Computed values

Rb3GaP2 [Immm]
functional: HSE06 hybrid DFT
theoretical Eg^dir: 1.68 eV

wurtzite-stannite Cu2CdSiSe4
functional: HSE06 hybrid DFT
theoretical Eg^dir: 1.59 eV
calculated density: 5.30 g/cm^3
energy above the convex hull of competing phases: -24 meV per atom

CsK4Br5 [P4/nmm]
functional: r2SCAN+rVV10
theoretical Eg^dir: 4.91 eV

FeOF [#31]
functional: DFT (PBE)
theoretical Eg^dir: 1.02 eV

BiBO2F2 [#4]
functional: HSE06 hybrid DFT
theoretical Eg^dir: 5.47 eV
calculated density: 6.43 g/cm^3
energy above the convex hull of competing phases: 52 meV per atom

PbHgO2 [R-3m]
functional: HSE06 hybrid DFT
theoretical Eg^dir: 2.71 eV

AcPoCl [#62]
functional: HSE06 hybrid DFT
theoretical Eg^dir: 1.77 eV

Hg7Ga11Ge7P25 [#1]
functional: r2SCAN meta-GGA
theoretical Eg^dir: 0.97 eV

Y6Se9S2 [Pm]
functional: HSE06 hybrid DFT
theoretical Eg^dir: 1.42 eV

CuInF6 [P312]
functional: r2SCAN meta-GGA
theoretical Eg^dir: 2.15 eV

HBr2 [#2]
functional: HSE06+D3
theoretical Eg^dir: 3.69 eV
calculated density: 3.46 g/cm^3

Rb2InGaH4 [#51]
functional: HSE06 hybrid DFT
theoretical Eg^dir: 1.01 eV

KF2 [I4/mmm]
functional: PBE0
theoretical Eg^dir: 5.05 eV
calculated density: 2.43 g/cm^3
energy above the convex hull of competing phases: -10 meV per atom

BiTeI [#186]
functional: HSE06 hybrid DFT
theoretical Eg^dir: 1.76 eV
experiment: BiTeI (P-3m1): band gap = 0.38 eV

LiTi2V2O6 [#12]
functional: HSE06 hybrid DFT
theoretical Eg^dir: 1.74 eV
calculated density: 4.60 g/cm^3

Ba2ZrGeO6 [#194]
functional: HSE06 hybrid DFT
theoretical Eg^dir: 5.19 eV

ThNBr [#129]
functional: HSE06 hybrid DFT
theoretical Eg^dir: 3.66 eV

M-YTaO4
functional: DFT (PBE)
theoretical Eg^dir: 4.28 eV
experiment: band gap = 5.0 eV (transmittance)

EuCuSF [#129]
functional: r2SCAN meta-GGA
theoretical Eg^dir: 0.43 eV

K2CoO3 [#64]
functional: HSE06 hybrid DFT
theoretical Eg^dir: 3.15 eV
calculated density: 2.97 g/cm^3

HfW2O8 [#164]
functional: r2SCANh
theoretical Eg^dir: 5.18 eV
theoretical SOC-corrected band gap: 4.98 eV
calculated density: 6.14 g/cm^3
energy above the convex hull of competing phases: 44 meV per atom

CePO4 [C2/m]
functional: r2SCAN+U
theoretical Eg^dir: 2.08 eV

rock-salt EuO
functional: HSE06 hybrid DFT
theoretical Eg^dir: 0.35 eV
calculated density: 8.30 g/cm^3
experiment: band gap = 1.1 eV (rocksalt), density = 8.2 g/cm³

Au2O3 [#43]
functional: HSE06 hybrid DFT
theoretical Eg^dir: 2.90 eV
calculated density: 11.04 g/cm^3
energy above the convex hull of competing phases: 80 meV per atom
experiment: density = 10.61 g/cm³